At the HSE06 level, trigonal ordered Pb2MgSe2.5Te0.5 [P-3m1] (cell parameters taken from Pb4Cd2Se5Te) shows a bulk elastic modulus of 48 GPa. According to LDA, Zr4NO [I41md] has a D(E) averaged from about 0.4 eV below to about 0.4 eV above EF of 0.510 states/eV per atom. According to LDA, BaHSI [P63mc] has a calculated energy gap of 3.7 eV. According to rVV10, rhombohedral Sb2Se2Te [R-3m] (uniaxial ε_[0001] = +2%, ε⊥ = 0) (remark: doubtful: the gap is so narrow that the bands may be inverted) has an effective mass of electrons of 0.10 m_e. At the rMS-RPBEl level, trigonal In2Al4N3As3 [P3m1] (strained +4.5% in shear between [0001] and [1-100]) shows a calculated energy gap of 0.0 eV. At the HSE06 level, Ag2NiGeSe4 [I-4] (spins ferromagnetic) (remark: doubtful) shows a formation energy from the elements of -0.3 eV/atom. According to SevenNet-0 (machine-learned potential), monoclinic Y2WMoGe2C [Cm] has a VRH shear modulus G of 33.62 GPa, an E_Hill of 91.80 GPa, a Poisson's ratio from the Hill-averaged bulk and shear moduli of 0.365, a speed of sound (longitudinal, polycrystalline) of 4.507 km s⁻¹, a polycrystalline shear wave velocity of 2.077 km s⁻¹ and a Debye temperature from elastic constants of 262.4 K. At the PBEsol level, rhombohedral Ni3PO7 [R3m] (remark: not the ground state; doubtful) shows a mass density of 4.607 g/cc, a mean NN distance of 1.678 Å, a lattice constant a of 7.852 Å, a unit cell dimension c of 6.461 Å and an average Ni-site bond length (5 nearest neighbors) of 1.882 Å. According to GLLB-SC, wolframite-type InNbO4 (+2% (001) biaxial strain, out-of-plane dimension fixed) has a calculated lowest direct band-gap energy E_dir of 5.752 eV. According to SG4, MgAl2B6 [P6/mmm] has a bulk elastic modulus of 185 GPa. According to HSE06, Mo3IrN [Pm-3m] (on the lattice of Cr3IrN) has a D(E) averaged from about 0.2 eV below to about 0.2 eV above EF of 0.490 states/eV per atom. At the r2SCAN level, orthorhombic ordered Ti2MnRh2AuAl1.5Ga0.5 [Fmm2] (under uniaxial strain of -3% in the [010] direction) shows a volume per atom of 14 Å³/atom. According to HSE06, Ta2AlC MAX phase [P6_3/mmc] (pressurized to 10 GPa) has a calculated energy gap of 0.0 eV. In experiments on Ta2AlC (211 MAX phase, P63/mmc) at ambient pressure, the band gap is 0 eV (a metal, no gap). At the PET-OMat-S (machine-learned potential) level, orthorhombic TiSe [Pnma] shows a volume per atom of 18 Å³/atom. As measured, it has a volume of 17.56 Å³/atom (diffraction). According to HSE06, orthorhombic AgCNSe [Pnnm] ((010)-plane biaxial strain: +2.4%) has a calculated lowest direct band-gap energy E_dir of 3.070 eV. At the PBEsol level, trigonal Lu3Cu3SeS5 [P31m] shows an orientationally averaged effective hole mass (harmonic average) of 0.384 m_e.